DFT results

Pr3Ni6Si2 [Im-3m]; DFT (PBE); unit-cell edge length a 8.973 Å
Pt7Rh3 [P3m1]; DFT (PBEsol); mean atomic volume 14.7 A^3/atom
antifluorite dirubidium sulfide [Fm-3m], -1% (001) biaxial strain; DFT (PBEsol); mean atomic volume 37.0 A^3/atom [measured: unstrained Rb2S (Fm-3m): volume = 37.31 Å³/atom (diffraction)]
Sb2Se2Te [R-3m], +2% (0001) biaxial strain; GW (G₀W₀@PBE); calculated electronic band gap 0.27 eV
SnGe9Si2 [P3m1], +2.4% biaxial (0001) strain at constant perpendicular cell length; DFT (PBEsol); total energy per atom referenced to zero strain 12.68 meV per atom; average in-plane normal stress (+ tensile, − compressive) 3.535 GPa
L10 AuCu [P4/mmm]; DFT (PBE); mean atomic volume 15.0 A^3/atom [measured: volume = 14.39 Å³/atom (diffraction)]
dhcp gold, [0001] axis strained by +1.5%, remaining dimensions unchanged; RPBE (remark: doubtful: the k-mesh, or the interpolation on it, may be too coarse); DOS within ~0.2 eV of E_F 0.297 states/eV per atom
carborundum [Pmma]; GFN1-xTB (tight binding) (remark: doubtful: it relaxed to a cell whose proportions differ from the given one's by over 8%); DOS within ~0.2 eV of E_F 0.166 states/eV per atom; ⟨v_F⟩ 7.225 10⁵ m/s
MgTiO3 [Pm-3m]; MACE-MPA-0 (machine-learned potential); speed of sound (longitudinal, polycrystalline) 8.786 km s⁻¹; aggregate shear-wave velocity V_S 4.596 km s⁻¹; Debye characteristic temperature from elastic data 680.4 K [measured: MgTiO3 (R-3): Debye temperature = 687 K (from elastic constants, from the density and sound velocities measured by Liebermann); MgTiO3 (ilmenite structure, R-3): longitudinal speed of sound = 8.38 km/s (polycrystal), transverse speed of sound = 4.49 km/s (polycrystal)]
PtSe2, sheet, -0.75% biaxial strain in its plane; GFN1-xTB (tight binding); total energy per atom referenced to zero strain 0.937 meV per atom; mean in-plane 2D stress (positive = tensile) -0.516 N/m
AgCuSnBi [Pmm2]; DFT (PBE); formation enthalpy 0.06 eV per atom
Cs4Cu3NiF12 [Im-3m]; r2SCAN meta-GGA; maximum atom-resolved spin moment 1.690 Bohr magnetons
AlAsS2Se2 [P-4], [110] axis strained by +2%, remaining dimensions unchanged; PET-OMat-S+D3(BJ) (machine-learned potential); total energy per atom referenced to zero strain 0.994 meV per atom; σ_uniaxial (tensile > 0) 0.606 GPa
HfNbSe4, sheet, -0.5% uniaxial strain in its plane, at right angles to a shortest lattice vector; PBEsol+SOC (remark: doubtful); DOS within ~0.2 eV of E_F 0.427 states/eV per atom
LaCuOSe [P4/nmm], -1% biaxial strain in the (001) plane; DFT (PBE); unit-cell edge length a 4.034 Å; lattice parameter c 8.954 Å; ρ_calc 6.779 g/cm^3; mean nearest-neighbour (NN) spacing 2.449 Å; minimum first-shell distance around Se 2.523 Å; distance from Se to its farthest first-shell neighbor 2.523 Å [measured: unstrained LaCuOSe (P4/nmm): a = 4.066, c = 8.812 Å]
PtAgAu2 [P2/m]; DFT (PBE); calculated electronic band gap 0.00 eV
VTiCN [P4/mmm], -1% strain applied along the [001] axis; DFT (PBEsol); DOS within ~0.2 eV of E_F 0.525 states/eV per atom; ⟨v_F⟩ 4.993 10⁵ m/s; σ_uniaxial (tensile > 0) -6.476 GPa
NbMoN2 [P-6m2]; DFT (PBE); mean atomic volume 10.4 A^3/atom
K3Mn2FeO6 [P-1]; PBE+U; total magnetic moment per atom 0.00 μ_B/atom
CuZr [Cm], +1% (010) biaxial strain; EAM (force field) (remark: doubtful: it relaxed to a cell whose proportions differ from the given one's by over 8%); total energy per atom referenced to zero strain 1.736 meV per atom; average in-plane normal stress (+ tensile, − compressive) 1.509 GPa
ordered Sn0.875Ge0.125 [Cm]; MACE-MPA-0 (machine-learned potential); formation enthalpy 0.01 eV per atom
Ga2TiO5 [C2/c], -0.8% strain applied along the [010] axis; GFN1-xTB (tight binding); total energy per atom referenced to zero strain 0.412 meV per atom; σ_uniaxial (tensile > 0) -1.648 GPa
copper silver sulfide [Pnma], [010] axis strained by +1.5%, remaining dimensions unchanged; DFT (PBE) (remark: doubtful); CBM effective mass 0.87 mₑ
Pb2TiSnO6 [Pmm2]; optB88-vdW; mean atomic volume 13.9 A^3/atom
ordered Co2Hf0.5Zr0.5Si2 [Cmmm]; DFT (PBEsol); distance from Si to its farthest first-shell neighbor 2.332 Å
RuCoNi [I4mm]; MACE-MPA-0 (machine-learned potential); shear modulus (VRH average) 120.9 GPa; Hill Young's modulus E_H 308.0 GPa; c11 387.8 GPa; c12 123.3 GPa; c13 170.2 GPa; c33 340.3 GPa
ordered In0.5Ga0.5N [Pmn2_1], +1% strain applied along the [010] axis; DFT (PBE); mean atomic volume 13.8 A^3/atom
NbMo3N4 [P-6m2]; PET-MAD-S 1.6 (machine-learned potential); shear modulus (VRH average) 164.6 GPa; Hill Young's modulus E_H 409.0 GPa; c11 432.1 GPa; c12 167.8 GPa; c13 156.3 GPa; c33 569.9 GPa
palladium monosilicide [P2_13], lattice parameters set to NiSi values; DFT (PBEsol); mean nearest-neighbour (NN) spacing 2.385 Å; average Pd-site bond length (7 nearest neighbors) 2.396 Å
ruthenium monosilicide [Fm-3m]; MACE-MPA-0 (machine-learned potential); formation enthalpy 0.00 eV per atom [measured: RuSi (phase not stated): formation enthalpy = -84.5 kJ/mol (298 K)]
TiTaC2 [R3m]; DFT (PBE); DOS within ~0.2 eV of E_F 0.358 states/eV per atom; ⟨v_F⟩ 4.838 10⁵ m/s
ordered Si3.5Ge1.5C2 [R3m], at 3 GPa; rev-vdW-DF2; mean atomic volume 14.0 A^3/atom